DFT results

Compound & Symmetry & System & expt. & Method & Remark & Result \\
\hline
defect chalcopyrite zinc gallium selenide & I$\bar{4}$ & - & - & G0W0@r2SCAN (with r2SCAN's spin-orbit coupling added) & - & calculated minimum direct band gap (G0W0+SOC) 2.76 eV; calculated direct QP gap minus fundamental QP gap (G_0W_0, SOC included) 0.00 eV \\
SnSi$_{23}$Se$_{48}$ & C2 & - & - & rev-vdW-DF2 & - & V/N 28.0 A^3/atom \\
Mg3InGaO6 & R3m & - & - & r2SCAN & - & V/N 11.7 A^3/atom \\
BeZnSi$_{2}$As$_{4}$ & I$\bar{4}$2m & - & - & HSE06 & - & calculated lowest direct bandgap 1.32 eV; calculated band gap including spin-orbit coupling 1.05 eV; crystal density 4.44 g cm⁻³; energy relative to competing phases 31 meV/atom \\
La$_{2}$Zn$_{7}$Ga & P4mm & - & - & r2SCAN & - & average vacancy-set energy 1.48 eV \\
magnesium tantalate (MgTa$_{2}$O$_{6}$) & Pbcn & (211)-oriented surface & - & r2SCAN & - & ionization energy 6.94 eV \\
(NH4)2NaGaF6 & Fm-3m & - & - & r2SCAN+rVV10 & - & V/N 8.3 A^3/atom \\
Ba$_{3}$OsN$_{3}$ & P6$_{3}$/m & - & - & r2SCAN+rVV10 & - & largest atomic magnetic moment 0.50 μB; saturation magnetic polarisation J$_{s}$ 0.00 T; ferromagnetic stabilization energy relative to the lowest competing magnetic order -55 meV per magnetic atom \\
Mn$_{2}$Ga$_{2}$Sn & C2/m & - & - & r2SCAN & - & largest atomic magnetic moment 3.37 μB; saturation magnetic polarisation J$_{s}$ 0.00 T; Fermi-level spin polarization magnitude 0.00 %; ferromagnetic stabilization energy relative to the lowest competing magnetic order -100 meV per magnetic atom \\
La$_{2}$IrGe$_{2}$ & C2/m & - & - & r2SCAN & - & crystal density 8.40 g cm⁻³; energy relative to competing phases 0 meV/atom; cohesive energy per atom 5.50 eV/atom; total density of states (TDOS) at E$_{F}$ 0.65 per eV per atom \\
BiSc$_{3}$Te$_{2}$ & Immm & - & - & r2SCAN & - & crystal density 6.37 g cm⁻³; energy relative to competing phases 53 meV/atom; cohesive energy per atom 4.29 eV/atom; total density of states (TDOS) at E$_{F}$ 0.64 per eV per atom \\
ZrCuSi & Pnma & pH: 7 & - & a Pourbaix diagram (r2SCAN, with tabulated energies of ions and oxides) & - & Pourbaix decomposition energy at pH 7 and 1.23 V 6.39 eV/atom; proportion of atoms other than O and H forming aqueous or gaseous species at 1.23 V and pH 7 0.00 %; volume ratio of oxygen-containing solid products to the parent phase at pH 7 and 1.23 V 1.9 \\
LiTb16P15 & Im-3m & (100) surface & - & PBEsol & - & specific surface energy 0.83 J/m^2 \\
Sc$_{2}$GeTe$_{4}$ & C2/m & - & - & r2SCANh & - & magnetic moment 0.00 μ_B/atom \\
Mn$_{5}$Sn$_{3}$ & P6$_{3}$/mcm & (0001)-oriented surface & - & r2SCAN & - & r2SCAN energy change on adsorption of H$_{2}$ without dissociation -0.09 eV \\
AgZn$_{2}$AlO$_{4}$ & I$\bar{4}$2m & carriers: electrons & - & PBEsol, with HSE06's band energies & - & mobility of electrons along the most favourable axis, calculated with full matrix elements 170 cm² V⁻¹ s⁻¹; electron mobility perpendicular to the c axis in a tetragonal, trigonal or hexagonal crystal 170 cm² V⁻¹ s⁻¹; electron mobility along [001] (tetragonal) or [0001] (trigonal or hexagonal) 150 cm² V⁻¹ s⁻¹; weighted electron mobility μ(m*$_{DOS}$/m$_{e}$)^(3/2) 27 cm² V⁻¹ s⁻¹; electron momentum scattering time 29 fs; magnitude of the thermoelectric power α for electron doping of 10¹⁸ cm⁻³ within that model 300 uV/K \\
Bi$_{8}$CoSi$_{7}$O$_{28}$ & P1 & - & - & r2SCAN & the magnetic order is undecided & magnetic moment 0.11 μ_B/atom \\
TiMo$_{5}$ & C2/m & - & - & r2SCAN & - & calculated energy gap 0.00 eV \\
TaNbO$_{5}$ & Pnma & - & - & r2SCAN & - & magnetic moment 0.00 μ_B/atom \\
Pt3Cu4 & R-3 & (3-2-12) surface & - & r2SCAN & - & E$_{ads}$(C) from r2SCAN 1.826 eV; CH$_{3}$ adsorption energy (r2SCAN) 0.42 eV; r²SCAN adsorption energy difference ΔE_C − ΔE_CH$_{3}$ 1.41 eV \\
rock-salt zirconium nitride & - & - & volume 11.99 Å³/atom (diffraction) & r2SCAN+rVV10 & - & V/N 12.0 A^3/atom \\
CdZn$_{15}$Ge$_{16}$As$_{8}$P$_{24}$ & P1 & - & - & r2SCANh & - & formation energy from the elements -0.28 eV/atom \\
InGe$_{7}$F$_{32}$ & I$\bar{4}$3m & - & - & HSE06 & - & calculated energy gap 0.00 eV \\
GdNiGa$_{2}$ & Cmcm & - & - & r2SCAN & - & crystal density 8.44 g cm⁻³; energy relative to competing phases 21 meV/atom; cohesive energy per atom 4.24 eV/atom; total density of states (TDOS) at E$_{F}$ 0.36 per eV per atom \\